First-principles data

trigonal MoZr2 (#164), cell parameters taken from Ta2Mo | DFT-PBEsol | resistivity times mean free path, ρλ (along c): 6.899 10⁻¹⁶ Ω m²
monoclinic SiGeO4 (#15) | DFT-r2SCAN | mean distance from Si to its 4 nearest neighbours: 1.620 Å | mean distance from Ge to its 4 nearest neighbours: 1.730 Å
orthorhombic Li2O (#62), -0.8% axial strain in the [100] direction | DFT-HSE06 | calculated smallest direct gap: 7.551 eV | energy relative to the unstrained cell: 0.411 meV/atom | uniaxial stress, positive in tension: -1.588 GPa
orthorhombic ZrGeO4 (#65), ε_biax = +3% in the (001) plane, all other strains zero | GAM (remark: doubtful) | static permittivity: 66.7
tetragonal Cu3Ag5 (#123), -0.75% axial strain in the [110] direction | EAM (force field) | lowest optical phonon at the zone centre (negative if imaginary): 50.08 cm⁻¹
monoclinic ZrS3 (#11), -1.2% equibiaxial strain in (001) | rev-vdW-DF2 | volume: 20.4 Å³ per atom
tetragonal GaAlFe6Si4 (#139) | DFT-HSE06 | lowest optical phonon at the zone centre (negative if imaginary): 144.5 cm⁻¹
K2MgBrClI2 (Immm) | DFT (LDA) | highest zone-centre vibration of the computed cell: 319.8 cm⁻¹ | hole mass (harmonic mean over directions): 1.084 m_e
trigonal Mn2SrSb2 (#164), ε_biax = +2% in the (0001) plane, all other strains zero | AM05 (remark: not the ground state) | density of states within about 0.2 eV of the Fermi level: 1.310 states/eV per atom | spin polarisation near the Fermi level: -54.37 % | largest spin moment on one atom: 3.488 μB
Ba2AuO2F (R-3m) | DFT-PBEsol | volume: 21.8 Å³ per atom
cubic Zn2AgTi (#225) | DFT-PBEsol (remark: without LO-TO splitting) | top optical phonon: 242 cm⁻¹
rhombohedral BiNaTe2 (#160) | mTASK | mean electron mass: 0.23 electron masses
trigonal AlGa5N4P2 (#156) | PET-MAD-S 1.6 (machine-learned potential) | energy of formation: -0.49 eV per atom
orthorhombic PbO (#62), under 2 GPa | DFT-HSE06 | calculated smallest direct gap: 2.576 eV [lab value: PbO (P4/nmm) at ambient pressure: smallest direct gap = 2.84 eV (300 K, optical absorption)]
tetragonal CdInLa2 (#123) | DFT-r2SCAN | lowest optical phonon at the zone centre (negative if imaginary): 74.65 cm⁻¹
tetragonal Cu4PtIr3 (#123) | DFT-PBEsol | resistivity at 300 K: 19.0 μΩ cm